BaThNb4Si4C2 [P4/mmm] | r2SCAN meta-GGA | density 6.69 g/cm^3 | ΔE vs. competing phases 114 meV per atom | crystal binding energy relative to isolated atoms 6.19 eV per atom | DOS(EF) 0.44 per eV per atom
CsNdTe2 [R-3m, No. 166] | HSE06 hybrid DFT | V/N 42.0 Å^3/atom; vs measured: volume = 40.78 Å³/atom (diffraction)
magnesium aluminium oxide spinel [Fd-3m, No. 227] | r2SCAN meta-GGA | bulk modulus B 204 GPa; vs measured: bulk modulus = 195 GPa (spinel, isothermal)
Li4ZnTeO6 [Fdd2, No. 43] | HSE06 hybrid DFT | calculated electronic band gap 4.95 eV
Sc4BiSb3 [Pm-3m] | r2SCAN+rVV10 | net magnetization 0.00 Bohr magnetons per atom
Gd15MgTi15SiO48 [P1, No. 1] | r2SCAN+U | largest site-resolved magnetic moment 6.84 Bohr magnetons | magnetization 1.12 T | E(lowest non-FM order) − E(FM) -24 meV per magnetic atom
ScCoSi [P4/nmm], (001) surface | RPBE | N adsorption energy (RPBE) -0.87 eV
Zr12PdC8Sb8 [R-3m, No. 166] | r2SCAN meta-GGA | density 6.86 g/cm^3 | ΔE vs. competing phases 57 meV per atom | crystal binding energy relative to isolated atoms 6.09 eV per atom | DOS(EF) 0.26 per eV per atom